compound & space group & system & method & remark & result & experiment \\
\hline
BiLi2O6Sb & R3, #146 & - & MACE-MPA-0 (machine-learned potential) & - & cell volume per atom 12.4 Å³/atom & - \\
Ge3Si5 & Amm2, #38 & (001) biaxial strain, ε = +3% & GFN1-xTB (tight binding) & - & strain energy 14.34 meV atom⁻¹; half-trace of the in-plane stress tensor (compression negative) 3.217 GPa & - \\
D03 AlCu3 & - & - & MS2 & - & DOS near EF (about ±0.2 eV) 0.264 states/eV per atom; avg. Fermi velocity vF 11.88 10⁵ m/s & - \\
MgO8Zn7 & Cm, #8 & ε_[100] = +3%, uniaxial & rigid-ion Morse (force field) & - & cell volume per atom 11.8 Å³/atom & - \\
Pb2SSe3Sn2 & I4/mmm, #139 & pressurized to 2 GPa & DFT-PBE & - & computed band gap 0.00 eV & - \\
KLiNb2O6 & R3 & - & DFT-PBE & - & ρ_calc 3.496 g/cc; average nearest-neighbour interatomic distance 1.989 angstrom; lattice parameter a 5.356 angstrom; lattice parameter c 18.80 angstrom; K-site bond length averaged over the 6 nearest neighbours 2.792 angstrom & - \\
Al2As2GaSb & P3m1, #156 & - & B3PW91 & - & computed smallest valence-to-conduction band gap at the same k-point 1.094 eV & - \\
FeNiO2 & P4/mmm & -2.25% biaxial strain in the (001) plane & DFT-PBE & - & net spin moment 1.50 μB/atom & - \\
InGaAlP3 & Imm2 & - & DFT-PBE & - & formation enthalpy -0.44 eV per atom & - \\
Ge2N8Si3Sn & Pm, #6 & - & PET-OMat-S (machine-learned potential) & - & formation enthalpy -0.49 eV per atom & - \\
AlBN2 & P-4m2 & +1% biaxial strain in the (100) plane & PBEsol+D3 & - & computed band gap 2.87 eV & - \\
N3Sc2Y & P-3m1, #164 & - & DFT-PBEsol & without LO-TO splitting & highest Γ-point phonon frequency 616 cm^-1 & - \\
Cr3Mo4N8Ti & P3m1, #156 & pressurized to 2 GPa & DFT (r2SCAN) & - & lattice parameter a 2.801 angstrom; lattice parameter c 21.74 angstrom; ρ_calc 7.865 g/cc; average nearest-neighbour interatomic distance 2.089 angstrom; shortest N–neighbor distance in the first coordination shell 2.025 angstrom; longest N–X distance (X = first-shell neighbor) 2.207 angstrom & - \\
4H-Au & P63/mmc & - & DFT (LDA) & - & cell volume per atom 16.6 Å³/atom & Au (Fm-3m): volume 16.96 Å³/atom (diffraction) \\
AgCuRu & I4mm, #107 & - & PET-OMAD-S (machine-learned potential) & - & single-crystal elastic constant C44 83.67 GPa; Hill-averaged Poisson ratio 0.355; longitudinal acoustic velocity (polycrystalline average) 4.848 km s⁻¹; vt (polycrystal) 2.300 km s⁻¹; Debye temperature from elastic constants 321.3 K & - \\
Se4TiZr & - & isolated sheet, strained +0.8% along both in-plane axes & PET-OMat-S (machine-learned potential) & without LO-TO splitting & highest Γ-point phonon frequency 270 cm^-1 & - \\